Computed values

Crystal  Space group  Method  Result  expt.
Pd  -  DFT-PBEsol  second-order elastic constant C44 77.14 GPa  C44 71.73 GPa (single crystal, 300 K)
tetragonal Ga2PSb  No. 115  PET-OMat-S (machine-learned potential)  second-order elastic constant C44 43.45 GPa; νH 0.233; empirically estimated Vickers hardness 5.477 GPa; longitudinal sound speed in the polycrystalline material 4.658 km s⁻¹; polycrystalline shear wave velocity 2.748 km s⁻¹; Debye temperature from elastic constants 309.0 K  -
VNbN2  P-3m1  MACE-MPA-0 (machine-learned potential)  second-order elastic constant C44 126.1 GPa; νH 0.305; longitudinal sound speed in the polycrystalline material 8.402 km s⁻¹; polycrystalline shear wave velocity 4.454 km s⁻¹; Debye temperature from elastic constants 689.4 K  -
tetragonal SnGeO4  No. 113  DFT-r2SCAN  second-order elastic constant C44 117.4 GPa; νH 0.276; longitudinal sound speed in the polycrystalline material 7.580 km s⁻¹; polycrystalline shear wave velocity 4.219 km s⁻¹; Debye temperature from elastic constants 635.7 K  -
tetragonal Ba5Cl2Br8  No. 85  PET-OMAD-S (machine-learned potential)  second-order elastic constant C44 10.76 GPa; νH 0.311; longitudinal sound speed in the polycrystalline material 2.880 km s⁻¹; polycrystalline shear wave velocity 1.510 km s⁻¹; Debye temperature from elastic constants 155.1 K  -
TiHf2C2N  I4mm  MACE-MPA-0 (machine-learned potential)  second-order elastic constant C44 173.9 GPa; νH 0.216; longitudinal sound speed in the polycrystalline material 7.080 km s⁻¹; polycrystalline shear wave velocity 4.262 km s⁻¹; Debye temperature from elastic constants 620.9 K  -
rhombohedral SnGeSi6  No. 160  GFN1-xTB (tight binding)  second-order elastic constant C44 35.17 GPa; νH 0.306; empirically estimated Vickers hardness 5.540 GPa; longitudinal sound speed in the polycrystalline material 6.388 km s⁻¹; polycrystalline shear wave velocity 3.377 km s⁻¹; Debye temperature from elastic constants 394.0 K  -
rhombohedral CaZnO2  No. 166  MACE-MPA-0 (machine-learned potential)  second-order elastic constant C44 47.45 GPa; νH 0.362; longitudinal sound speed in the polycrystalline material 6.328 km s⁻¹; polycrystalline shear wave velocity 2.945 km s⁻¹; Debye temperature from elastic constants 430.4 K  -